Calculated properties

tetragonal ZnPd$_{4}$Sc$_{5}$(110) (P4/mmm, No. 123), 9.2 Å thick by r²SCAN+rVV10 => surface energy γ 1.51 J m-2
triclinic Pt$_{3}$La$_{3}$Ge (P-1, No. 2) by PBEsol (remark: doubtful: it relaxed to a cell whose proportions differ from the given one's by over 8%) => θ$_{D}$ from the mean sound velocity 166.8 K
rhombohedral TlVF$_{2}$(11-20) (R-3m, No. 166), 6.5 Å thick by r²SCAN+D3(BJ)-ATM => D(E) averaged from about 0.2 eV below to about 0.2 eV above E$_{F}$ 0.257 states/eV per atom, spin polarization near E$_{F}$ 6.85 %, highest spin magnetic moment among all atomic sites 2.388 μ_B
monoclinic AuScCaSe$_{3}$ (P2$_{1}$/m, No. 11), indium atom occupying a calcium lattice site, 1 out of 4 by PBEsol => calculated energy gap between occupied and unoccupied states 0.000 eV
tetragonal Al$_{2}$In$_{5}$As$_{7}$ (I-4m2, No. 119), mercury atom occupying an indium lattice site (site 1 of 3), 1 out of 10 by RS-DDH (remark: doubtful) => net magnetic moment of the simulation cell (spin only) 0.000 μ_B, highest spin magnetic moment among all atomic sites 0.000 μ_B
tetragonal Al$_{2}$CuIr$_{2}$CrZr$_{2}$ (P-4m2, No. 115), platinum atom occupying an iridium lattice site (site 2 of 2), 1 out of 8 by BEEF-vdW => D(E) averaged from about 0.4 eV below to about 0.4 eV above E$_{F}$ 0.522 states/eV per atom, spin polarization near E$_{F}$ -17.25 %, net magnetic moment of the simulation cell (spin only) 8.972 μ_B, highest spin magnetic moment among all atomic sites 2.605 μ_B
tetragonal TiSrO$_{3}$ (I4/mcm, No. 140) by Hartree-Fock (remark: doubtful) => calculated largest eigenvalue gap in the neighborhood of the Fermi level 12.23 eV, calculated energy gap between occupied and unoccupied states 12.23 eV; vs lab value: band gap = 3.2 eV (single crystal, 4.2 K, spectroscopic ellipsometry)
Mg2NbIr (F-43m) by r²SCAN+rVV10 => harmonic mean of the directional hole effective masses 0.478 m_0
monoclinic NbRhO$_{4}$(001) (P2/c, No. 13), 5.1 Å thick by HSE06 => calculated band gap 2.00 eV
Sc4AuSeS2 (P2/m), neutral N interstitial, 32-atom cell, from the pure elements by r²SCAN+SOC (remark: doubtful: it includes the strain energy of another functional's geometry) => formation energy E$_{f}$ -0.20 eV
monoclinic Ga$_{2}$In$_{2}$SSe$_{3}$ (Pm, No. 6), nanosheet, thickness 1 layer by HSEsol (remark: doubtful) => ionization potential (IP) 6.56 eV
tetragonal GaLaSrO$_{4}$(100) (I4mm, No. 107), 3.8 Å thick by HSE06 => calculated band gap 4.09 eV
tetragonal AgF$_{2}$(101) (I4/mcm, No. 140), 8.6 Å thick by LDA => work function φ 7.19 eV
tetragonal NiCo$_{4}$Ru$_{4}$Fe (P4/m, No. 83) by PBEsol => mass density 10.70 g/cm3, average nearest-neighbour interatomic distance 2.423 Å, cell length a 6.604 Å, unit-cell edge length c 2.685 Å, average bond length from Fe to its 8 closest atoms 2.324 Å, average bond length from Ru to its 8 closest atoms 2.535 Å
monoclinic Sr$_{6}$Si$_{2}$SO (C2/m, No. 12) by PBEsol => bulk modulus B$_{0}$ 41 GPa
triclinic WNb$_{6}$C$_{2}$N$_{5}$ (P1, No. 1), neutral niobium vacancy (site 5 of 6), 28-atom simulation cell by r²SCAN+SOC => D(E) averaged from about 0.4 eV below to about 0.4 eV above E$_{F}$ 0.301 states/eV per atom
orthorhombic Ni$_{2}$CoTe$_{2}$(010) (Ibam, No. 72), 15.5 Å thick by r²SCAN+rVV10 (remark: doubtful: it includes the strain energy of another functional's geometry) => surface energy γ 0.63 J m-2
Pt2Cu (I4/mmm), (001) surface, 11.2 Å film by r²SCAN+SOC => surface energy γ 2.04 J m-2
monoclinic AlGaInAs$_{3}$ (C2, No. 5), antimony atom occupying an arsenic lattice site (next to 1 Al, 1 Ga and 2 In), 1 out of 18 by r2SCAN => substitutional energy 0.72 eV
Ti6Co7 (R-3m), (10-11) surface, 4.0 Å film by PBEsol => net magnetic moment μ 0.24 Bohr magnetons per atom
monoclinic ordered Cd$_{0.4}$Zn$_{0.6}$Te (Cm, No. 8), gallium atom occupying a cadmium lattice site (site 2 of 2), 1 out of 6 by r²SCAN+D3(BJ) => calculated largest eigenvalue gap in the neighborhood of the Fermi level 1.050 eV, calculated energy gap between occupied and unoccupied states 0.000 eV; vs lab value: Cd0.4Zn0.6Te (alloy, zinc blende, F-43m): optical gap = 1.7 eV (film, direct; thermally evaporated, annealed at 400 C in Ar, UV-VIS-NIR spectroscopy)
tetragonal Pt$_{3}$CaSi(100) (I4mm, No. 107), 6.0 Å thick by N12 => work function φ 3.84 eV
Ir2Pt, (010) film, about 12 Å thick, with Rh for the outermost Ir by vdW-DF-cx => work function φ 5.55 eV
LaSnO (P4/nmm) by r2SCAN => cell length a 4.086 Å, unit-cell edge length c 8.429 Å, mass density 6.458 g/cm3, average nearest-neighbour interatomic distance 2.625 Å, average bond length from Sn to its 4 closest atoms 3.127 Å
Sc7Hf2 (P-31m), neutral Sc vacancy (next to 6 Hf and 6 Sc), 27-atom cell, Sc-rich by r2SCAN => formation energy E$_{f}$ 2.46 eV
trirutile VTa$_{2}$O$_{6}$(100), 9.5 Å thick by HSE06 (remark: not the ground state) => electron affinity χ 4.69 eV
NbMoSeTe3 (P3m1), neutral F interstitial, 24-atom cell by rVV10 => D(E) averaged from about 0.4 eV below to about 0.4 eV above E$_{F}$ 0.509 states/eV per atom, spin polarization near E$_{F}$ -8.70 %, net magnetic moment of the simulation cell (spin only) 1.683 μ_B, highest spin magnetic moment among all atomic sites 0.259 μ_B
monoclinic Rb$_{3}$BAs$_{2}$ (C2/c, No. 15) by SevenNet-0 (machine-learned potential) (remark: doubtful: it relaxed to a cell whose proportions differ from the given one's by over 8%) => V/N 36.7 Å³/atom; vs lab value: volume = 34.62 Å³/atom (diffraction)
hexagonal PdCo(11-20) (P-6m2, No. 187), 4.0 Å thick by HSE12s => net magnetic moment μ 1.23 Bohr magnetons per atom
trigonal Zn$_{3}$CdSe$_{2}$Te$_{2}$(11-20) (P3m1, No. 156), 4.2 Å thick by rMS-RPBEl => calculated lowest direct bandgap 2.809 eV
orthorhombic PtNbB (Cmcm, No. 63) by PBEsol => D(E) averaged from about 0.4 eV below to about 0.4 eV above E$_{F}$ 0.404 states/eV per atom
Mg3Y2Cu2 (Cmmm) by WC => calculated band gap 0.00 eV